Simulation summary

Compound; Space group; Functional; Mean atomic volume [Å³/atom]; experiment
SrSc2In2; P4/mbm; r2SCAN; 26.2; -
Rb8Au2O3; C2/m; r²SCAN+rVV10; 35.0; -
Na(O2)2; P4/mbm; r2SCAN; 12.8; -
ScZnIn; P6_3/mmc; r2SCAN; 19.8; -
BaCa; P4/nmm; r2SCAN; 54.9; -
Ag2NiGaF8; P2/m; r²SCAN+U; 13.4; -
La6SbAs2Se3; C2/m; r²SCAN+rVV10; 29.7; -
HfNb4Mo5; P4/mmm; r2SCAN; 16.9; -
Y7Rh20B14; Fmmm; r2SCAN; 13.2; -
NpSb2O6; C2/m; r²SCAN+rVV10; 14.7; -
Tl2CdVF6; Fm-3m; r²SCAN+U; 15.9; -
Ti(HPO4)2·H2O; P21/c; r²SCAN+rVV10; 9.8; volume = 10.18 Å³/atom (diffraction)
LuCmV2O8; I-4m2; r2SCAN; 13.5; -
YCuZnIn; F-43m; r2SCAN; 18.7; -
Rb2PtF6; P-3m1; r2SCAN; 16.2; -
C10H16N2O8Pd; P1; r²SCAN+rVV10; 8.3; volume = 8.65 Å³/atom (200 K, diffraction)
Ba3AgPuS6; R-3c; r²SCAN+rVV10; 26.9; -
BaCa3Pt; Pmn2_1; r²SCAN+rVV10; 39.4; -
FrWF6; C2/c; r²SCAN+U; 20.0; -
CaMg11Pd; C2/m; r2SCAN; 22.8; -
K3Y3TeS8; R-3m; r²SCAN+rVV10; 26.9; -
HfMn3P2; C2/m; r2SCAN; 13.3; -
CdAl2GeO6; C2/c; r2SCAN; 12.0; -
Cu3Fe4(PO4)6; P-1; r²SCAN+U; 11.0; -
BaCuMnSe3; Cmcm; r2SCAN; 23.4; -
C12H11N3OS; P-1; r²SCAN+rVV10; 9.9; -
Y6AgAu5; Cmmm; r2SCAN; 23.1; -
LaYO2Se; P21/m; r2SCAN; 20.3; -
Cs2NaLi3As2; Pm; r²SCAN+rVV10; 28.1; -
AgRhCl6; C2/m; r²SCAN+rVV10; 24.6; -
ZnGa5Al; P4/mmm; r2SCAN; 17.6; -
Ce3Sn5; Cmcm; r2SCAN; 28.3; -